Calculated properties

[r2SCAN+rVV10] CsAg2TaS4 (cesium silver tantalum sulfide) (Ama2): volume = 28.1 Å^3/atom
[r2SCAN] CdAs2 (cadmium arsenide) (I4122): crystal density = 5.71 g/cm^3, decomposition energy (negative if stable) = -31 meV per atom, cohesive energy (E_coh) = 2.42 eV/atom [observed: density 5.8 g/cm³ (directly measured)]
[HSE06] Tl2PdSnSe4 (thallium palladium tin selenide) (I4/mcm): calculated E_g^dir = 1.42 eV
[r2SCAN] CeMgRe2B8 (cerium magnesium rhenium boride) (Amm2): net magnetization = 0.00 μB per atom
[r2SCAN] CsZr2XeS4 (P2/m): crystal density = 4.43 g/cm^3, cohesive energy (E_coh) = 4.55 eV/atom, total DOS at the Fermi energy = 0.36 per eV per atom
[HSE06] wurtzite MgTe: calculated E_g^dir = 3.30 eV, calculated electronic band gap E_g with SOC included = 3.02 eV, crystal density = 3.73 g/cm^3, decomposition energy (negative if stable) = -506 meV per atom [observed: band gap 3.49 eV (β, wurtzite, direct), density 3.85 g/cm³ (wurtzite)]
[r2SCAN] TiV2B4C (P63/mmc): shear modulus = 218.3 GPa, Young's modulus = 519 GPa
[HSE06] Sr-Ca-Pb compound SrCaPb (Pnma): net magnetization = 0.00 μB per atom
[r2SCAN0] K2LiAlF6 (P-3m1): volume = 12.0 Å^3/atom [observed: volume 12.52 Å³/atom (diffraction)]
[r2SCAN] Fe6Ga3As (iron gallium arsenide) (P-6m2) (remark: the magnetic order is undecided): net magnetization = 0.00 μB per atom
[r2SCAN] Cs3Mo2F9 (R3m): enthalpy of formation = -2.86 eV/atom
[r2SCAN] Lu-Co-Cu compound Lu2Co15Cu2 (C2/m): net magnetization = 1.33 μB per atom